Simulation summary

crystal  symmetry  system  functional  result  experimental value
orthorhombic ZnScRhO4  Imma  -  GW (G0W0@r2SCAN)  theoretical smallest valence-to-conduction band separation at the same k-point 2.49 eV; QP renormalization factor Z_VBM 0.74; Z(CBM) 0.77; theoretical Eg (with SOC) 2.50 eV; theoretical SOC-corrected minimum direct gap 2.50 eV  -
tetragonal ScPtCu2  I4/mmm  -  r²SCAN  DOS at the Fermi level (SOC included) 0.38 per eV per atom; SOC-corrected cohesive energy 4.84 eV per atom  -
orthorhombic HfO2 (hafnium(IV) oxide)  Pmn21  -  r2SCAN shifted to the HSE06 gap  refractive index at 589 nm for light polarized along a 2.15; n (E ∥ b, λ = 589 nm) 2.10; real part of the refractive index for E ∥ c at 589 nm 2.13  HfO2 (phase not stated): refractive index = 1.95 (infrared)
orthorhombic Li4Ce3Ge4  Immm  -  r²SCAN  average Bader volume per Li atom 3.5 Å3; average Bader volume per Ce atom 23.4 Å3; average Bader volume per Ge atom 35.2 Å3  -
tetragonal Sc4Au2O  I4/mmm  -  r²SCAN  density of states at the Fermi level 0.98 per eV per atom  -
monoclinic Ga2Te5 (digallium pentatelluride)  C2/m  -  HSE06  theoretical smallest valence-to-conduction band separation at the same k-point 1.22 eV; theoretical Eg (with SOC) 0.79 eV; theoretical SOC-corrected minimum direct gap 1.07 eV  Ga2Te5 (I4/m): smallest direct gap = 1.36 eV (film, optical absorption corrected for scattering)
monoclinic RbNpN2  C2/m  237Np nuclear gamma resonance (NGR) spectrum  r²SCAN  isomer shift at Np nuclei (NpAl2 standard) -19 mm/s  -
tetragonal SrMgAgSi2  I-4m2  -  r²SCAN  ΔHf -0.38 eV per atom  -